Simulation summary

Ge2 Si1 Ta3 Ti3 (P-62m); hybrid DFT (HSE06); volume: 15.9 Å³/atom
Cu2 Ni1 (P-3m1), +1.5% [11-20] uniaxial strain; DFT (PBEsol); volume: 11.0 Å³/atom
CaNiGeSi2 (I4mm); MS2; volume: 16.5 Å³/atom
Al3PSb2 (I-4m2), at 1.5 GPa; LAK; volume: 26.5 Å³/atom
N3 Y1 Zr2 (P-3m1); optB88-vdW; volume: 12.9 Å³/atom
Ge1 Sn2 Te3 (P-3m1); DFT (r2SCAN); volume: 30.2 Å³/atom
Cd1 Pd5 (P4/mmm); PET-OMat-S (machine-learned potential); volume: 16.0 Å³/atom
Ge3 Si7 (I-4m2); hybrid DFT (HSE06); volume: 20.9 Å³/atom
I2 Mo1 O2 (C2/c); rVV10; volume: 25.1 Å³/atom
Hg1 Mg3 Te4 (Amm2), +2% [001] uniaxial strain; r2SCAN+D4; volume: 33.9 Å³/atom
Hf1 Mg1 N2 (I4$_{1}$/amd), +2.4% [100] uniaxial strain; DFT (PBEsol); volume: 11.2 Å³/atom
Ge5 Si2 Sn1 (Cmm2), +4.5% equibiaxial strain in (001); TPSS; volume: 25.5 Å³/atom
Hf2 Pt9 Ti1 (P-3m1), -0.75% equibiaxial strain in (0001); DFT (r2SCAN); volume: 15.6 Å³/atom
Cu7 Ga1 (Fm-3m); r2SCAN+SOC; volume: 11.8 Å³/atom
Ag2 Pd2 Zn1 (I4/mmm); HISS; volume: 15.7 Å³/atom
Mo1 Ru1 (P-6m2); r2SCAN+SOC; volume: 14.5 Å³/atom
Co2 Hf1 Zn1 Zr1 (Imm2), +2.25% [010] uniaxial strain; HSE12s; volume: 15.5 Å³/atom
B2 CoHf; DFT (r2SCAN); volume: 15.9 Å³/atom; vs experiment: volume = 15.84 Å³/atom (diffraction)
tellurantimony (antimony telluride), -0.8% [1-100] uniaxial strain; r2SCAN+rVV10; volume: 32.8 Å³/atom; vs experiment: unstrained Sb2Te3 (R-3m): volume = 31.24 Å³/atom (diffraction)
Mo4 Nb1 Ta1 (P3m1); hybrid DFT (HSE06); volume: 16.1 Å³/atom
Ag2 Ca1 Ge1 S4 (I222); r2SCAN+D3(BJ); volume: 21.3 Å³/atom
CaMgAsCl (R-3m), at 3 GPa; r2SCAN+D3(BJ); volume: 22.5 Å³/atom
Cu1 Ta2 W2 (I4/mmm); optB88-vdW; volume: 16.1 Å³/atom
Ag6 Bi1 Sb1 (Pmm2); DFT (r2SCAN); volume: 20.0 Å³/atom